Simulation summary

* Nb2TaMo [Pmmm]: LDA lowest optical phonon at the zone centre (negative if imaginary) 148.1 cm⁻¹
* tetragonal Ca4AuCu [I422], -2% biaxial strain in the (001) plane: PBEsol lowest optical phonon at the zone centre (negative if imaginary) -34.34 cm⁻¹
* tetragonal lanthanum arsenate (LaAsO4) [I4_1/amd]: r2SCAN lowest optical phonon at the zone centre (negative if imaginary) 88.55 cm⁻¹
* tetragonal tungsten trioxide (WO3) [P-42_1m], -1.5% biaxial strain in the (001) plane: B3LYP lowest optical phonon at the zone centre (negative if imaginary) -68.11 cm⁻¹
* monoclinic CdSbS2Br [C2/m]: PBEsol lowest optical phonon at the zone centre (negative if imaginary) 35.30 cm⁻¹, mean electronic relative permittivity 9.130, long-wavelength refractive index (mean over directions) 3.022
* rhombohedral AlB4P3As2 [R3m], at 6 GPa: PET-OMAD-S (machine-learned potential) lowest optical phonon at the zone centre (negative if imaginary) 78.44 cm⁻¹
* tetragonal Cs2KOBr [P4/mmm]: vdW-DF3-opt1 lowest optical phonon at the zone centre (negative if imaginary) -29.82 cm⁻¹
* Sb2Te3 [I41md], on the lattice of In2Te3: PBEsol lowest optical phonon at the zone centre (negative if imaginary) -53.93 cm⁻¹
* tetragonal YScTa [I4mm]: PBEsol lowest optical phonon at the zone centre (negative if imaginary) 89.13 cm⁻¹
* trigonal CdZnSeTe [P3m1], -3% biaxial strain in the (0001) plane: PBEsol lowest optical phonon at the zone centre (negative if imaginary) 21.55 cm⁻¹
* cubic Zn6HfO8 [Fm-3m]: PBEsol lowest optical phonon at the zone centre (negative if imaginary) 44.84 cm⁻¹, birefringence (extraordinary less ordinary index) 0.000
* Cd3MgSe2Te2 [P3m1]: r2SCAN lowest optical phonon at the zone centre (negative if imaginary) 26.10 cm⁻¹, mean lattice thermal conductivity at 300 K 4.832 W/(m K), lattice thermal conductivity across the c axis at 300 K 5.134 W/(m K), lattice thermal conductivity along the c axis at 300 K 4.227 W/(m K), mean lattice thermal conductivity at 300 K with a single isotope of each element 4.919 W/(m K)
* kesterite CZTS: r2SCAN lowest optical phonon at the zone centre (negative if imaginary) 77.15 cm⁻¹, mean lattice thermal conductivity at 300 K 9.550 W/(m K), lattice thermal conductivity across the c axis at 300 K 9.436 W/(m K), lattice thermal conductivity along the c axis at 300 K 9.778 W/(m K), mean lattice thermal conductivity at 300 K with a single isotope of each element 9.658 W/(m K) [experimental value: thermal conductivity = 5.1 W/(m K) (single crystal, 295 K, 3-omega method)]
* monoclinic Hg8S6TeSe [Pm]: r2SCAN lowest optical phonon at the zone centre (negative if imaginary) 15.65 cm⁻¹
* RuCu3 [Cmmm]: r2SCAN lowest optical phonon at the zone centre (negative if imaginary) 76.92 cm⁻¹, electron-phonon coupling constant λ 0.200, electrons' mean free path at 300 K 20.12 nm
* orthorhombic silicon diselenide (SiSe2) [Ibam], at 2 GPa: LDA (remark: doubtful: it relaxed to a cell whose proportions differ from the given one's by over 8%) lowest optical phonon at the zone centre (negative if imaginary) 68.57 cm⁻¹
* monoclinic SnWMoS6 [Cm], -1% uniaxial strain along [010]: r2SCAN+D3(BJ) lowest optical phonon at the zone centre (negative if imaginary) 43.53 cm⁻¹
* rhombohedral CsYO2 [R-3m]: PET-MAD-S 1.6 (machine-learned potential) lowest optical phonon at the zone centre (negative if imaginary) 54.20 cm⁻¹
* hexagonal ZnMoN2 [P6_3/mmc], +1.5% biaxial strain in the (10-10) plane: PET-MAD-S 1.6+D3(BJ) (machine-learned potential) lowest optical phonon at the zone centre (negative if imaginary) 69.46 cm⁻¹
* orthorhombic Sn2Ge5C [Cmm2], +1.6% biaxial strain in the (100) plane: LDA lowest optical phonon at the zone centre (negative if imaginary) 67.46 cm⁻¹
* monoclinic C4O6 [P2_1/c], at 4 GPa: rVV10 lowest optical phonon at the zone centre (negative if imaginary) -107.3 cm⁻¹
* monoclinic KBiO2 [C2/c], +3% biaxial strain in the (010) plane, other dimensions held: PBEsol lowest optical phonon at the zone centre (negative if imaginary) 64.97 cm⁻¹, mean electronic relative permittivity 4.242, long-wavelength refractive index (mean over directions) 2.060
* orthorhombic Hf3Mo [Immm], on the lattice of Ti3Mo: HSE06 lowest optical phonon at the zone centre (negative if imaginary) -26.55 cm⁻¹
* tetragonal Ba2ScLiO4 [P4/mmm]: r2SCAN+D3(BJ)-ATM lowest optical phonon at the zone centre (negative if imaginary) 74.34 cm⁻¹, mean electronic relative permittivity 3.944, long-wavelength refractive index (mean over directions) 1.986, birefringence (extraordinary less ordinary index) -0.113
* trigonal indium(I) selenide (In2Se) [P-3m1]: SevenNet-0 (machine-learned potential) lowest optical phonon at the zone centre (negative if imaginary) 35.79 cm⁻¹
* rhombohedral YGaH6 [R-3m], +1% biaxial strain in the (0001) plane: PET-OMAD-S (machine-learned potential) lowest optical phonon at the zone centre (negative if imaginary) -130.7 cm⁻¹
* NbIr2 [I4/mmm]: PBEsol lowest optical phonon at the zone centre (negative if imaginary) 80.71 cm⁻¹
* tetragonal CaRu2Sb2 [I4/mmm]: PET-OMat-S (machine-learned potential) lowest optical phonon at the zone centre (negative if imaginary) 95.64 cm⁻¹
* ScInPbCl6 [P312], on the lattice of ScInPbBr6: r2SCAN lowest optical phonon at the zone centre (negative if imaginary) -29.45 cm⁻¹
* orthorhombic ordered Mg0.6Zn0.2Cd0.2 [Imm2], at 0.5 GPa: r2SCAN lowest optical phonon at the zone centre (negative if imaginary) 38.30 cm⁻¹
* trigonal BiTeF [P3m1], -0.8% uniaxial strain along [11-20]: LDA (remark: doubtful: it relaxed to a cell whose proportions differ from the given one's by over 8%) lowest optical phonon at the zone centre (negative if imaginary) 106.1 cm⁻¹
* orthorhombic TiTaCo2Si2 [Amm2], -1.2% biaxial strain in the (010) plane: r2SCAN lowest optical phonon at the zone centre (negative if imaginary) 97.74 cm⁻¹